DFT results

crystal	symmetry	case	measured	functional	volume [Å³/atom]
Ga5N3As2	R3m	-2% biaxial strain in the (10-10) plane	-	CHGNet 0.3.0 (machine-learned potential)	15
LuLiS2	I4_1/amd, no. 141	-	-	SCAN	19
SnGeSi	P-3m1, no. 164	-	-	GFN1-xTB (tight binding)	26
HfKO3	C2/m, no. 12	-	-	MACE-MPA-0 (machine-learned potential)	15
WNb7	I4/mmm, no. 139	-	-	GGA-PBEsol	17
TaTiC2	R3m, no. 160	-	-	HSE06 hybrid DFT	11
MoVGe4	Cmmm, no. 65	-	-	SevenNet-0 (machine-learned potential)	15
SrHgC2O6	R-3	-	-	HSE06 hybrid DFT	13
Zn4Si	I-42m, no. 121	-	-	DFT-LDA	16
InTlCaBr3Cl	Cm, no. 8	-	-	optPBE-vdW	34
TiSe	P6_3/mmc, no. 194	uniaxial strain ∥ [0001]: -0.5%	unstrained TiSe (P63/mmc): volume 17.06 Å³/atom (diffraction)	rMS-RPBEl	17
CaLa2SnN	P4/mmm	-	-	GGA-PBEsol	25